Task: estimate the PBEsol result for zinc-blende CdS (F-43m) (at 4 GPa).
Answer: volume 23.4 Å³ per atom
Experimentally, CdS (F-43m) at ambient pressure has a volume of 24.81 Å³/atom (diffraction).

Task: estimate the PET-OMat-S (machine-learned potential) result for Rb₂MnSe₂ (No. 72) (under biaxial strain of -1.2% in the (100) plane).
Answer: strain energy 1.002 meV atom⁻¹ and mean biaxial stress (tension positive) -0.395 GPa

Q: What does PBEsol give for NiCo₂SiGe (No. 156)?
A: The lattice parameter a is 3.778 Å, the lattice parameter c is 4.834 Å, the density ρ is 7.705 g/cm^3, the mean nearest-neighbour (NN) spacing is 2.320 Å, the minimum first-shell coordination distance d_min of Co is 2.188 Å and the maximum first-shell bond length around cobalt is 2.503 Å.

Task: estimate the optB86b-vdW result for GaB₃N₂P₂ (No. 25) (at p = 2 GPa).
Answer: average electron effective mass 0.48 m0

Task: estimate the PBEsol result for Ni (Fm-3m).
Answer: elastic Debye temperature θD 515.5 K
Measurements on it find a Debye temperature of 440 K (calorimetric, low-temperature limit).

Task: estimate the GLLB-SC result for GaAl₃P₂As₂ (No. 6) (+1.6% [001] uniaxial strain).
Answer: direction-averaged hole mass mh (harmonic mean) 0.302 m0

Q: What does PBEsol give for MgZnSiGeO₆ (No. 146) (under biaxial strain of +3% in the (0001) plane)?
A: The theoretical band-gap energy is 2.78 eV.

Q: What does non-SCC DFTB (tight binding) give for 8H-silicon carbide (initially P63mc)?
A: The C44 is 168.5 GPa, the Poisson's ratio (Voigt–Reuss–Hill average) is 0.141, the theoretical Vickers hardness (Hv, empirical model) is 28.14 GPa, the aggregate compressional wave velocity VP is 11.89 km/s, the polycrystalline shear wave velocity is 7.682 km/s and the elastic Debye temperature θD is 1145 K.
Experimentally, SiC (3C, F-43m) has a Debye temperature of 1200 K (quoted as acoustic-phonon Debye temperature, approximate). Experimentally, SiC (phase not stated) has a Poisson's ratio of 0.17 (ceramic grade SiC-1), a Knoop hardness of 2400 kgf/mm² (polycrystal, approximate), a longitudinal speed of sound of 12200 m/s (ceramic, density 3.1 g/cm3, acoustic microscopy pulse echo) and a transverse speed of sound of 7.5 km/s (ceramic, 298 K, hot-pressed).

Q: What does r2SCAN give for Ru₃Cu₂NiAl₆ (No. 65) (-3.6% [010] uniaxial strain)?
A: The volume is 12.7 Å³ per atom.

Task: estimate the PBE+D3(BJ) result for VCl2 (C2/m) (-1% biaxial strain in the (001) plane).
Answer: largest atomic spin magnetic moment 2.455 Bohr magnetons, strain energy 1.187 meV atom⁻¹ and mean biaxial stress (tension positive) -0.797 GPa

Task: estimate the PBE result for YGaN₂ (No. 123) (remark: doubtful).
Answer: density of states within about 0.2 eV of the Fermi energy 0.140 states/eV per atom

Q: What does LDA give for HfZr₂TiO₈ (No. 25)?
A: The formation energy per atom is -3.74 eV per atom.

Q: What does WC give for Cu₂GeP₂Cl₂ (No. 42)?
A: The density of states within about 0.2 eV of the Fermi energy is 0.368 states/eV per atom.

Task: estimate the MACE-MPA-0 (machine-learned potential) result for a 2D sheet of zirconium pentatelluride (strained +0.75% along both in-plane axes).
Answer: strain energy 1.195 meV atom⁻¹ and average in-plane stress σ2D (+ tensile, − compressive) 0.537 N/m

Task: estimate the PBE result for VTaGe₄ (No. 26) (-1% [001] uniaxial strain).
Answer: density of states within about 0.4 eV of the Fermi energy 0.579 states/eV per atom

Task: estimate the PBEsol result for Au₂CdSiSe₄ (No. 82).
Answer: volume 24.8 Å³ per atom

Task: estimate the SevenNet-0 (machine-learned potential) result for CaNi₅ (No. 191).
Answer: volume 13.6 Å³ per atom

Task: estimate the WC result for Li₅AgCl₆ (No. 164) (-3% [11̄00] uniaxial strain).
Answer: theoretical band-gap energy 3.23 eV

Task: estimate the PBE result for Sn₄SSeTe₂ (No. 10) (under biaxial strain of +3% in the (001) plane).
Answer: maximum first-shell bond length around tin 3.238 Å and strain perpendicular to the (001) plane -3.018 %

Task: estimate the PBE result for AlBN2 (P-4m2) (+1% biaxial strain in the (100) plane).
Answer: volume 8.3 Å³ per atom

Q: What does r2SCAN give for rock-salt barium selenide (under biaxial strain of +2.4% in the (001) plane)?
A: The volume is 38.2 Å³ per atom.
Experiment gives unstrained BaSe (Fm-3m) a volume of 35.94 Å³/atom (diffraction).

Q: What does LDA give for InNa₃S₂ (No. 47)?
A: The theoretical band-gap energy is 0.00 eV.

Q: What does PBEsol give for Mg2CdZnO4 (P3m1) (at 6 GPa)?
A: The volume is 12.4 Å³ per atom.

Task: estimate the LDA result for YInP₂ (No. 123).
Answer: formation energy per atom -0.79 eV per atom

Q: What does SevenNet-0+D3(BJ) (machine-learned potential) give for BiSb₃SeTe₅ (No. 8)?
A: The bulk modulus K is 43 GPa.

Q: What does PET-OMat-S (machine-learned potential) give for KLiBr₃ (No. 167) (remark: without LO-TO splitting)?
A: The highest Γ-point phonon frequency is 213 cm^-1.

Q: What does PW91 give for hexagonal InGaO₃ (No. 194)?
A: The volume is 12.2 Å³ per atom.
Measurements on InGaO3 (P63/mmc) find a volume of 11.42 Å³/atom (diffraction).

Task: estimate the rVV10 result for TlPbI3 (Pm-3m) (at 6 GPa) (remark: without LO-TO splitting).
Answer: highest Γ-point phonon frequency 169 cm^-1

Task: estimate the r2SCAN result for Sn₃Ge₃As₈ (No. 146).
Answer: volume 25.4 Å³ per atom

Q: What does PET-OMat-S (machine-learned potential) give for SnSiC2 (P3m1) (P3m1 order with 25% unlike pairs)?
A: The total energy with respect to the P63mc-ordered phase is 15.91 meV atom⁻¹.

Task: estimate the MACE-MPA-0 (machine-learned potential) result for a 2D sheet of molybdenum ditelluride (+1.2% uniaxial strain along the shortest lattice vector).
Answer: strain energy 1.343 meV atom⁻¹ and σ2D (uniaxial, tensile positive) 0.992 N/m

Task: estimate the PBE+D3(BJ) result for Sn₂SSe₂Te (No. 156).
Answer: volume 25.8 Å³ per atom